Calculated properties

Mg12Zn3TcTe16 (space group I-43m) | r2SCAN+rVV10 | modulus of elasticity in shear 14 GPa | modulus of elasticity 38 GPa
DyBO3 (space group C2/c) | HSE06 (remark: 4f levels left out) | calculated band gap Eg 7.25 eV
Zr2GeSiSe2 (space group P-4m2) | PBEsol | formation enthalpy -1.16 eV per atom
InAlSb2 (space group I-42d), (116) face | r2SCAN+rVV10 | surface energy σ 0.74 J/m2
La2Rh4Pb3 (space group Cmce), (021) face | r2SCAN+rVV10 | WF 3.26 eV
Na6Li6MgO7 (space group R-3) | r2SCAN+rVV10 | formation enthalpy -1.58 eV per atom
Sc9Al4N6 (space group Cmcm) | r2SCAN | modulus of elasticity in shear 82 GPa | modulus of elasticity 205 GPa
CuHgZn14 (space group P-6m2), face: (0 0 1) | r2SCAN+rVV10 | weighted surface energy of the Wulff shape 0.78 J/m2 | equilibrium morphology flatness 1.28 | particle elongation (Gibbs–Wulff construction) 1 | formation energy of a 5 nm nanoparticle 0.115 eV per atom | area fraction of {0001} facets in the Wulff shape 39 %
2H-MoSe2 | r2SCAN+rVV10 | density ρ 6.79 g/cm^3 | energy relative to competing phases -240 meV atom⁻¹ | energy of cohesion 4.54 eV per atom; vs observed: density = 6.9 g/cm³, cohesive energy = 4.55 eV per atom (heats of formation)
tellurite (TeO2) | HSE06 | calculated band gap Eg 3.33 eV; vs observed: optical gap = 3.7 eV (optical absorption)
Th3As5S (space group Pmmn) | r2SCAN | magnetic moment per atom 0.00 Bohr magnetons per atom
ZnGa2SnN4 (space group Pmn2_1) | r2SCAN+rVV10 | atomic volume 12.3 Å^3/atom
AlOCl (space group Pmmn) | r2SCAN+rVV10 | calculated band gap Eg 6.64 eV
Zr4MoGe3 (space group I4/mcm) | LDA | atomic volume 17.6 Å^3/atom
Ti4AuAl11 (space group I4/mmm) | r2SCAN | atomic volume 15.5 Å^3/atom
BiB3S6 (space group P6_3/m) | HSE06 | calculated minimum vertical gap between the valence and conduction bands 2.88 eV | calculated Eg^SOC 2.05 eV